According to GFN1-xTB (tight binding), WMo2ReS8 [P-6m2] (+1% uniaxial strain along [11-20]) has a calculated band gap Eg of 0.00 eV. At the r²SCAN+rVV10 level, WReS2Te2 [Pm] shows a calculated band gap Eg of 0.00 eV. At the DFT-LDA level, ZrTiO4 [P-4m2] (at 2.5 GPa) shows a calculated band gap Eg of 2.35 eV. Experiment gives ZrTiO4 (alloy, Pbcn) at ambient pressure a band gap of 3.65 eV (diffuse reflectance at room temperature). According to r²SCAN+D4, thenardite-type Ag2SO4 has a calculated band gap Eg of 1.70 eV. Experiment gives Ag2SO4 (Fddd) an optical gap of 3.86 eV (at room temperature, by diffuse reflectance, on a polycrystalline sample). According to DFT (PBEsol), AsB3O6 [C2] (+3% uniaxial strain along [001], other dimensions held) has a calculated band gap Eg of 4.24 eV. According to PBE0@PBE, Zr2N2O [P21/m] (+3% biaxial strain in the (001) plane, other dimensions held) has a calculated band gap Eg of 3.04 eV. According to r²SCAN+D3(BJ), 1T-TiSe2 [P-3m1] (-1% biaxial strain in the (0001) plane) has a calculated band gap Eg of 0.00 eV. When unstrained TiSe2 (1T, normal (undistorted) phase, P-3m1) is measured, the band gap is 0.08 eV (single crystal, ARPES). According to HSE06@PBE, Ga4AsP3 [P-43m] (+2.4% uniaxial strain along [110], other dimensions held) has a calculated band gap Eg of 1.69 eV. Measurements on GaP0.75As0.25 (alloy, F-43m) find a band gap of 2.12 eV (300 K, indirect, single-crystal epitaxial film, optical measurement). At the HSE06+D3(BJ)+SOC level, OsAl2 [I4/mmm] (remark: doubtful: the step to a band edge, which was taken from another method's bands, may not hold here) shows a calculated band gap Eg of 1.11 eV. According to vdW-DF2, Ti2SbP2 [P63/mmc] has a calculated band gap Eg of 0.00 eV. According to r²SCANh, RbCdBr3 [Pm-3m] has a calculated band gap Eg of 2.15 eV. According to DFT (PBEsol), BiScO3 [R3c] has a calculated band gap Eg of 3.00 eV. At the DFT (PBE) level, TiNb2CN2 [I4mm] shows a calculated band gap Eg of 0.00 eV. At the DFT (PBEsol) level, sinoite (Si2N2O) (+1% uniaxial strain along [100]) shows a calculated band gap Eg of 4.75 eV. At the DFT (PBE) level, Ni4SeTe3 [P4mm] shows a calculated band gap Eg of 0.00 eV. At the HSE06@PBE level, CsRbPtCl3Br3 [R3m] shows a calculated band gap Eg of 2.80 eV.